| Compound | Space group | Theory | Remark | Result | experimental value |
|---|---|---|---|---|---|
| orthorhombic PaOF₃ | Cmcm | r2SCAN+rVV10 | - | heat of formation -3.98 eV atom⁻¹ | - |
| orthorhombic ScMnBi₂ | Pmma | DFT (r2SCAN) | - | atomic volume 26.2 A^3/atom | - |
| orthorhombic SrLuCuTe₃ | Pnma | hybrid DFT (HSE06) | - | calculated E_gap 1.33 eV | - |
| orthorhombic MnSeS | Pmn2₁ | DFT (r2SCAN) | - | maximum local magnetic moment 4.24 Bohr magnetons; magnetisation μ_0M 0.00 T; modulus of the electron spin polarization P(E_F) 0.0 %; energy of the lowest non-ferromagnetic order relative to the ferromagnetic state -120 meV per magnetic atom | - |
| Fr2Fe2U3O13 | R-3m | r2SCAN+U | - | net magnetic moment μ 0.00 μ_B/atom | - |
| trigonal CaHgI₃ | P3̄1m | hybrid DFT (HSE06) | - | calculated E_gap 1.39 eV | - |
| α-BeH₂ | - | DFT (r2SCAN) | - | calculated density 0.78 g/cm³; signed distance to the hull of all other phases (positive above) -90 meV/atom; atomization energy per atom 2.91 eV atom⁻¹ | BeH2 (amorphous): density = 0.65 g/cm³ (298 K) |
| orthorhombic KNbS₃ | Cmc2₁ | hybrid DFT (HSE06) | - | atomic volume 28.8 A^3/atom | - |
| orthorhombic EuB₂O₃F₂ | Pnma | DFT (r2SCAN) | - | maximum local magnetic moment 6.82 Bohr magnetons; magnetisation μ_0M 1.04 T; energy of the lowest non-ferromagnetic order relative to the ferromagnetic state 1 meV per magnetic atom | - |
| hexagonal YAuAl | P6̄m2 | DFT (r2SCAN) | - | calculated density 8.19 g/cm³; atomization energy per atom 4.56 eV atom⁻¹; DOS at the Fermi level 0.346 per eV per atom | - |
| Rb2NaLiO2 | P4/nmm | DFT (r2SCAN) | - | calculated density 3.91 g/cm³; atomization energy per atom 2.97 eV atom⁻¹ | - |
| hexagonal LuCo₄B | P6/mmm | DFT (r2SCAN) | - | maximum local magnetic moment 1.96 Bohr magnetons; magnetisation μ_0M 0.78 T; modulus of the electron spin polarization P(E_F) 53 %; energy of the lowest non-ferromagnetic order relative to the ferromagnetic state 4 meV per magnetic atom | saturation moment per atom = 0.357 μB |
| trigonal NaLiBeF₄ | P3̄m1 | DFT (r2SCAN) | - | calculated density 2.66 g/cm³; signed distance to the hull of all other phases (positive above) 77 meV/atom; atomization energy per atom 4.64 eV atom⁻¹ | - |
| monoclinic Sc₂Pt₂Al | C2/m | DFT (r2SCAN) | - | net magnetic moment μ 0.00 μ_B/atom | - |
| monoclinic La₂ThSnSe₃ | Cc | r2SCAN+rVV10 | - | net magnetic moment μ 0.00 μ_B/atom | - |
| SiP2 | P-42m | r2SCAN+rVV10 | - | atomic volume 18.2 A^3/atom | SiP2 (Pa-3): volume = 15.28 Å³/atom (diffraction) |
| NiSb2 | Pnnm | DFT (PBE) | - | net magnetic moment μ 0.00 μ_B/atom | - |
| cubic Ti₃Sn | Fm3̄m | DFT (r2SCAN) | - | maximum local magnetic moment 1.30 Bohr magnetons; magnetisation μ_0M 0.31 T; modulus of the electron spin polarization P(E_F) 35 %; energy of the lowest non-ferromagnetic order relative to the ferromagnetic state 109.6 meV per magnetic atom | - |
| tetragonal RaCd₂As₂ | I4/mmm | hybrid DFT (HSE06) | - | calculated min. direct gap 0.50 eV; calculated density 7.25 g/cm³; signed distance to the hull of all other phases (positive above) 33 meV/atom | - |
| tetragonal LiLuW₂O₈ | I4̄ | DFT (r2SCAN) | - | atomic volume 11.9 A^3/atom | - |
| orthorhombic IrSBr | Pmmn | hybrid DFT (HSE06) | - | calculated E_gap 1.12 eV | - |
| Li5V2Mo3O10 | C2/m | r2SCAN+U+rVV10 | the magnetic order is undecided | maximum local magnetic moment 1.67 Bohr magnetons; magnetisation μ_0M 0.06 T; energy of the lowest non-ferromagnetic order relative to the ferromagnetic state -195 meV per magnetic atom | - |
| cubic Ce₃Si | Pm3̄m | DFT (r2SCAN) | - | net magnetic moment μ 0.89 μ_B/atom | - |
| W2NCl8 | P-1 | r2SCAN+rVV10 | - | atomic volume 24.2 A^3/atom | - |